Within PBEsol, Pt2Ge2TeSe (P21) (+2% uniaxial strain along [010]) (remark: doubtful: the gap is so narrow that the bands may be crossed or inverted) is found to have a theoretical VBM–CBM gap of 0.08 eV.

Within HSE06, Hf3Cr2In3 (No. 71) (magnetic moments reversed on every other (010) plane) is found to have a theoretical VBM–CBM gap of 0.00 eV.

TiWMoCo (No. 44) (uniaxial strain ε = -0.5% along [010]) was studied in HSE06, where its theoretical VBM–CBM gap equals 0.00 eV.

CaRu2BGe2 (No. 123) was studied in PBEsol, where its theoretical VBM–CBM gap equals 0.00 eV.

N (No. 71) (at 1.5 GPa) was studied in r2SCANh, where its theoretical VBM–CBM gap equals 8.56 eV. Measurements on N2 (Pa-3) find an optical gap of 8.5 eV (film, 6 K, VUV absorption).

Within PBEsol, KAg2AsO4 (No. 23) (remark: doubtful: the gap is so narrow that the bands may be crossed or inverted) is found to have a theoretical VBM–CBM gap of 0.07 eV.

Within OFR2, khatyrkite (Al2Cu) (ε = -2.25% along [100], all other strain components zero) is found to have a theoretical VBM–CBM gap of 0.00 eV. When unstrained Al2Cu (Al2Cu type, I4/mcm) is measured, the band gap is 0 eV (a metal, no gap).

1T-NbSe2 (uniaxial strain ε = -2.4% along [11-20]) was studied in N12-SX, where its theoretical VBM–CBM gap equals 0.00 eV. In experiments on unstrained NbSe2 (P63/mmc), the band gap is 0 eV (a metal, no gap).

Within HSEsol+SOC, MgHfPtZn (No. 131) (biaxially strained by +3.6% in the (001) plane) is found to have a theoretical VBM–CBM gap of 0.00 eV.

Within evGW0@PBEsol, Zn2AlNS2 (No. 36) is found to have a theoretical VBM–CBM gap of 3.81 eV.

YNaSn2S4 (No. 10) was studied in r2SCAN50, where its theoretical VBM–CBM gap equals 3.32 eV.

Within PBEsol, Sr2Mg2ZnHg3Si4 (No. 8) is found to have a theoretical VBM–CBM gap of 0.00 eV.